{"compound": "wurtzite BeO", "space_group": "P63mc", "experimental value": "volume 6.90 Å³/atom (diffraction)", "method": "MS2", "mean atomic volume [A^3/atom]": 6.8}
{"compound": "Sb2O5", "space_group": "C2/c", "experimental value": "volume 11.37 Å³/atom (diffraction)", "method": "optB88-vdW", "mean atomic volume [A^3/atom]": 11.9}
{"compound": "wolframite-type FeWO4", "experimental value": "volume 11.13 Å³/atom (diffraction)", "method": "vdW-DF2", "mean atomic volume [A^3/atom]": 11.8}
{"compound": "NaVSi2O6", "space_group": "C2/c", "experimental value": "volume 10.67 Å³/atom (diffraction)", "method": "vdW-DF2", "mean atomic volume [A^3/atom]": 11.3}
{"compound": "KB6", "space_group": "Pm-3m", "method": "rev-vdW-DF2", "mean atomic volume [A^3/atom]": 10.6}
{"compound": "zinc-blende InAs", "space_group": "F-43m", "experimental value": "volume 27.79 Å³/atom (diffraction)", "method": "r2SCAN+D4", "mean atomic volume [A^3/atom]": 28.2}
{"compound": "delafossite CoPdO2", "method": "vdW-DF3-opt2", "mean atomic volume [A^3/atom]": 10.3}
{"compound": "Ti2Ag", "space_group": "I4/mmm", "method": "r2SCAN+rVV10", "mean atomic volume [A^3/atom]": 16.9}
{"compound": "NaCl-type YbAs", "experimental value": "volume 23.12 Å³/atom (diffraction)", "method": "r2SCAN0", "mean atomic volume [A^3/atom]": 24.9}
{"compound": "Cr3B4", "space_group": "Immm", "experimental value": "volume 8.20 Å³/atom (diffraction)", "method": "B3LYP", "mean atomic volume [A^3/atom]": 8.7}
{"compound": "olivine LiFePO4", "experimental value": "volume 10.39 Å³/atom (293 K, diffraction)", "method": "vdW-DF-cx", "mean atomic volume [A^3/atom]": 10.3}
{"compound": "B1 PbTe", "experimental value": "volume 33.73 Å³/atom (diffraction)", "method": "BEEF-vdW", "mean atomic volume [A^3/atom]": 36.6}
{"compound": "CuFeS2", "space_group": "I-42d", "experimental value": "volume 18.22 Å³/atom (diffraction)", "method": "PBE+D3", "remark": "D3 may have made this false", "mean atomic volume [A^3/atom]": 17.1}
{"compound": "rock-salt ZrN", "space_group": "Fm-3m", "experimental value": "volume 11.99 Å³/atom (diffraction)", "method": "hybrid DFT (HSE06)", "mean atomic volume [A^3/atom]": 11.9}
{"compound": "K3Nb2AsSe11", "space_group": "Cc", "experimental value": "volume 27.76 Å³/atom (diffraction)", "method": "BLYP", "remark": "it relaxed far from the starting structure", "mean atomic volume [A^3/atom]": 33.7}
{"compound": "WTe2", "space_group": "Pmn21", "method": "HSE06+D3", "mean atomic volume [A^3/atom]": 23.7}